[PBEsol] VZrSr2S6 (P-3m1), at 4.5 GPa: density of states within about 0.2 eV of the Fermi level = 0.322 states/eV per atom
[PBEsol] Sc3InO6 (Cm): hole mass (harmonic mean over directions) = 2.551 m_e
[HSE06] Bi3AgNa2S6 (C2/m), +1% biaxial strain in (001), no Poisson relaxation (remark: doubtful: the step to a band edge, which was taken from another method's bands, may not hold here): calculated smallest direct gap = 2.027 eV
[PBEsol] ordered MgGe0.5Si0.5N2 (Pc), uniaxial [100] strain of +1.6%, laterally clamped: mean distance to the nearest neighbour = 1.867 Å, shortest distance from N to its first shell of neighbours = 1.756 Å, longest distance from N to its first shell of neighbours = 2.127 Å
[PBE] ZnO (F-43m) (remark: without LO-TO splitting): top optical phonon = 359 cm-1; vs experiment: ZnO (P63mc): highest zone-centre phonon 552 cm⁻¹ (the silent B1 mode, at 10 K, by inelastic neutron scattering, on a single crystal)
[EAM (force field)] AlNiAgPt (Pmmm) (remark: doubtful: it relaxed to a cell whose proportions differ from the given one's by over 8%): volume = 14.5 Å³/atom
[HSE06@PBE] GeSi2O6 (C2): calculated band gap = 6.47 eV
[SCAN] ordered In0.5Ga0.5P0.5As0.5 (R3m): calculated smallest direct gap = 0.339 eV
[PET-OMAD-S (machine-learned potential)] V2O3 (R-3m): volume = 18.0 Å³/atom; vs experiment: V2O3 (R-3c): volume 9.88 Å³/atom (diffraction)
[PBEsol] CrV3O8 (Cmmm): energy of formation = -2.33 eV/atom
[optB88-vdW] Mg4STe3 (P-4m2), -0.75% biaxial strain in the (001) plane: lowest optical phonon at the zone centre (negative if imaginary) = 52.92 cm⁻¹
[PBE+D3(BJ)] ordered MoSe1.5Te0.5 (Pmm2), (010) biaxial strain, ε = -0.75%: volume = 20.6 Å³/atom
[LDA] Y2InN3 (P-3m1): shear modulus (Hill average) = 102.0 GPa, Young's modulus (Hill average) = 258.7 GPa, elastic constant C11 = 350.1 GPa, elastic constant C12 = 115.1 GPa, elastic constant C13 = 102.6 GPa
[PBEsol] GeBi2Te4, 2D sheet: electron affinity = 4.22 eV
[PBEsol] Mg3PSb (P3m1) (remark: without LO-TO splitting): top optical phonon = 303 cm-1
[PBEsol] VPtTe4 (P2/m): volume = 24.7 Å³/atom
[PBEsol] WTiO4 (Cmmm): density of states within about 0.2 eV of the Fermi level = 0.584 states/eV per atom
[PET-OMat-S (machine-learned potential)] ordered TiCl1.5I1.5 (Amm2) (remark: doubtful: it includes the strain energy of another functional's geometry): energy of formation = -1.37 eV/atom
[PBEsol] ordered Hf0.5Ti2.5CN (C2): volume = 11.8 Å³/atom
[MACE-MPA-0 (machine-learned potential)] W2InCuO8 (P2): volume = 12.3 Å³/atom; vs experiment: W2InCuO8 (C2/c): volume 11.68 Å³/atom (diffraction)
[PBEsol] GaScLa2O6 (Fm-3m), at 10 GPa: calculated smallest direct gap = 3.210 eV
[LDA] NiPtGeSi (P21/m): density of states within about 0.2 eV of the Fermi level = 0.373 states/eV per atom
[PBE] Al2RhRu3Ti2 (P4/mmm), (001) biaxial strain, ε = -1%: calculated band gap = 0.00 eV
[PBE+D3(BJ)] BiLi3 (P63/mmc): calculated band gap = 0.39 eV; vs experiment: BiLi3 (Fm-3m): band gap 0.7 eV (thermal gap)
[PBEsol] Li2S (Pnma): hole mass (harmonic mean over directions) = 0.712 m_e
[PBEsol] Hg6S4SeTe (P3m1): energy of formation = -0.15 eV/atom
[PET-OMat-S (machine-learned potential)] ordered Hf0.5Zr0.5O2 (P-4m2), at 3 GPa: volume = 11.2 Å³/atom
[PBE] ZrGeO4 (P4/mmm): volume = 10.4 Å³/atom; vs experiment: ZrGeO4 (I41/a): volume 10.41 Å³/atom (diffraction)
[PET-OMat-S (machine-learned potential)] ordered Mg0.5Zn0.5MoO4 (P2) (remark: without LO-TO splitting): top optical phonon = 814 cm-1
[LDA] Nb3Al3N8 (P-6), at 15 GPa: calculated band gap = 0.38 eV
[r²SCAN] PtIrTaW (Pmm2), at 4 GPa: volume = 15.4 Å³/atom
[rev-vdW-DF2] AlAuS2 (P4/mmm), (010) biaxial strain, ε = +1%: density of states within about 0.4 eV of the Fermi level = 0.331 states/eV per atom, energy relative to the unstrained cell = 1.470 meV/atom, mean in-plane stress, positive in tension = 1.466 GPa